First-principles data

LAK predicts that szomolnokite (FeSO4·H2O) has an a-axis length of 7.130 Å, a unit cell dimension b of 7.507 Å, a c-axis lattice parameter of 7.637 Å and a crystallographic angle β of 116.17 degrees. In experiments on it, a = 7.086, b = 7.554, c = 7.78 Å (monoclinic kieserite type (alpha), single crystal, 293 K, C2/c setting, single-crystal XRD, on the paper's own axes).